Computed values

wurtzite AlSb, -1.5% (0001) biaxial strain by PBE0 => computed smallest direct gap 2.496 eV; vs observed: unstrained AlSb (zincblende, F-43m): smallest direct gap = 2.22 eV (298 K, electroreflectance)
O₆SbSr₂Ta (P4/mmm) by PBE => E_form -2.41 eV atom⁻¹
ordered Zr₀.₄Ti₀.₆N (R3̄m), uniaxial [11̄00] strain of +2%, laterally clamped by PBE => mean density of states in a window of roughly ±0.2 eV centred on E_F 0.427 states/eV per atom, ΔE vs. the undeformed cell 5.491 meV per atom, stress along the uniaxial loading direction (positive for tension) 8.409 GPa
cesium manganese iodide (CsMnI₃) (P6₃/mmc) by MACE-MPA-0 (machine-learned potential) => volume per atom 42.8 Å³ per atom; vs observed: volume = 40.42 Å³/atom (diffraction)
manganese zirconium oxide (MnZrO₃) (R3c) by LDA => highest spin moment of any atom 4.532 μB
AgFOSr (P4/nmm) by PBE (remark: without LO-TO splitting) => maximum zone-center phonon frequency (no LO-TO splitting) 358 cm⁻¹
Cd₃STe₂ (P3m1) by PBE => B_0 38 GPa
monoclinic CNa₂O₃ by r2SCAN => electron effective mass 0.61 m_e